Ni₃CoSi₈ in I4/mmm, No. 139
functional: SevenNet-l3i5 (machine-learned potential)
E_form: -0.4 eV/atom

TiSi in Cmmm, No. 65, biaxially strained by +4.5% in the (001) plane
functional: optB88-vdW
lowest zone-center optical phonon frequency (negative if imaginary): 106.6 cm^-1

ordered Ti₀.₅Zr₀.₅N in P6̄m2, No. 187
functional: LDA
electronic density of states near the Fermi level (within about 0.2 eV): 0.261 states/eV per atom

GaSc₂Y₂N₅ in I4/mmm, No. 139
functional: PBE
E_form: -1.4 eV/atom

H₂FeO₂, ultrathin sheet, biaxially strained in plane by -0.5%
functional: r2SCAN
maximum atom-resolved spin moment: 3.671 Bohr magnetons

Lu2RhCoC2 in Pmmm, +1.5% biaxial strain in the (100) plane, other dimensions held
functional: PBEsol
electronic density of states near the Fermi level (within about 0.2 eV): 0.562 states/eV per atom
E_strain: 8.320 meV per atom
direction-averaged in-plane stress σ_ip (positive for tension): 5.936 GPa

ordered GaTe₀.₅Se₀.₅ in P3m1, No. 156, ε_biax = +1.6% in the (0001) plane, all other strains zero
functional: PBE+D3(BJ)
E_strain: 3.908 meV per atom
direction-averaged in-plane stress σ_ip (positive for tension): 1.529 GPa

Ti₃Bi₄O₁₂ in C2/m, No. 12
functional: PBE
total energy with respect to the I4/mmm structure: -26.59 meV per atom

Co₃Ti₃GeSi₂ in P6̄, No. 174
functional: PET-OMat-S (machine-learned potential)
lowest zone-center optical phonon frequency (negative if imaginary): 65.97 cm^-1

HfLi₈O₆ in R3̄, No. 148, ε_biax = +3.6% in the (0001) plane, all other strains zero
functional: r2SCAN
average electron effective mass: 0.63 m_e

ScGe₂NbO₆ in Amm2, No. 38
functional: PBE
direction-averaged hole mass m_h (harmonic mean): 0.895 m_e
VRH shear modulus G: 26.31 GPa
polycrystalline Young's modulus (Hill): 70.99 GPa

fcc Y
functional: MACE-MPA-0 (machine-learned potential)
volume: 32 A^3/atom
experimental value: Y (P63/mmc): volume 33.18 Å³/atom (diffraction)

TiZrPb₂O₆ in P4/mmm, No. 123
functional: PBE
E_form: -2.4 eV/atom

MoCaSr₂O₆ in Fm3̄m, No. 225, P = 1.5 GPa
functional: PBEsol
remark: without LO-TO splitting
highest Γ-point phonon frequency: 866 cm^-1

Sb₂SeTe₂, ultrathin sheet, biaxially strained in plane by +1.6%
functional: PBEsol
average nearest-neighbour interatomic distance: 2.950 angstrom
distance between the outermost atomic planes: 7.109 angstrom
shortest Te–X distance (X in the first shell): 2.986 angstrom
largest Te–ligand distance in the first coordination shell: 3.144 angstrom

YB₄ in P4/mbm, No. 127
functional: r2SCAN
a: 7.103 angstrom
lattice constant c: 4.019 angstrom
ρ: 4.328 g/cm3
average nearest-neighbour interatomic distance: 1.904 angstrom
experimental value: a = 7.111, c = 4.017 Å, density 4.32 g/cm³ (tetragonal, calculated from the unit cell)

SnSi2O6 in C2, -0.8% biaxial strain in the (001) plane
functional: PBEsol
volume: 14 A^3/atom

L10 CoPt in P4/mmm
functional: SevenNet-0 (machine-learned potential)
remark: without LO-TO splitting
highest Γ-point phonon frequency: 161 cm^-1

SrGaGeH in P3m1, +2% biaxial strain in the (10-10) plane
functional: PET-OMat-S+D3(BJ) (machine-learned potential)
E_strain: 4.943 meV per atom
direction-averaged in-plane stress σ_ip (positive for tension): 2.016 GPa

ordered W₀.₇₅Mo₀.₂₅Te₂ in P6̄m2, No. 187
functional: PBEsol
remark: doubtful
direction-averaged hole mass m_h (harmonic mean): 1.414 m_e

HfSiZr₂O₈ in I4̄2m, No. 121
functional: GW (G0W0@PBE)
calculated smallest direct gap: 6.272 eV

SnAgCoSb in Pmn2₁, No. 31, constrained to the CoAgGaSb lattice
functional: PBE
calculated energy band gap: 0.0 eV

La2VMnS6 in Fm-3m
functional: MACE-MPA-0 (machine-learned potential)
remark: not the ground state
lowest zone-center optical phonon frequency (negative if imaginary): -150.6 cm^-1

L12 GaPt₃
functional: PBE
electronic density of states near the Fermi level (within about 0.2 eV): 0.685 states/eV per atom
average Fermi velocity: 3.391 10⁵ m/s
VRH shear modulus G: 79.65 GPa
polycrystalline Young's modulus (Hill): 212.8 GPa
C11: 298.1 GPa
C12: 175.2 GPa

CuPt-ordered In₀.₅Ga₀.₅P in R3m, No. 160, ε_biax = -3.6% in the (101̄0) plane, all other strains zero
functional: GFN1-xTB (tight binding)
E_strain: 36.34 meV per atom
direction-averaged in-plane stress σ_ip (positive for tension): -7.246 GPa

RuCaO₃ in I4/mcm, No. 140
functional: PBEsol
total magnetic moment per atom: 0.1 Bohr magnetons per atom

trigonal Te in P3121, -1.6% biaxial strain in the (0001) plane
functional: PBE+D3
remark: without LO-TO splitting
highest Γ-point phonon frequency: 115 cm^-1
experimental value: unstrained Te (P3221): highest zone-centre phonon 141 cm⁻¹ (Raman at room temperature)

MnP-type FeAs in Pnma, No. 62, biaxially strained by -3% in the (001) plane
functional: PBEsol
a: 5.221 angstrom
unit cell dimension b: 3.122 angstrom
lattice constant c: 6.120 angstrom
ρ: 8.706 g/cm3
average nearest-neighbour interatomic distance: 2.284 angstrom
shortest Fe–X distance (X in the first shell): 2.284 angstrom
experimental value: FeAs (orthorhombic MnP-type, Pnma): a = 5.442, b = 3.373, c = 6.028 Å (300 K, Pnma setting, diffraction, on the paper's own axes); unstrained FeAs (Pnma): density 7.83 g/cm³ (298 K)

TiSi₆C₇ in R3m, No. 160, uniaxial [0001] strain of -0.75%
functional: PBEsol
direction-averaged hole mass m_h (harmonic mean): 0.823 m_e
E_strain: 0.916 meV per atom
σ (uniaxial, tension positive): -3.571 GPa

ReSbBr in P6̄m2, No. 187
functional: LDA
electronic density of states near the Fermi level (within about 0.2 eV): 1.097 states/eV per atom
spin polarization ratio near the Fermi energy: 10.38 %
maximum atom-resolved spin moment: 0.559 Bohr magnetons

NiCoGe₂ in Pmn2₁, No. 31
functional: PBEsol
E_form: -0.3 eV/atom

VS₂, ultrathin sheet
functional: PBEsol
average nearest-neighbour interatomic distance: 2.339 angstrom
distance between the outermost atomic planes: 2.974 angstrom
a: 3.129 angstrom
avg. NN distance at the V site (6 neighbors): 2.339 angstrom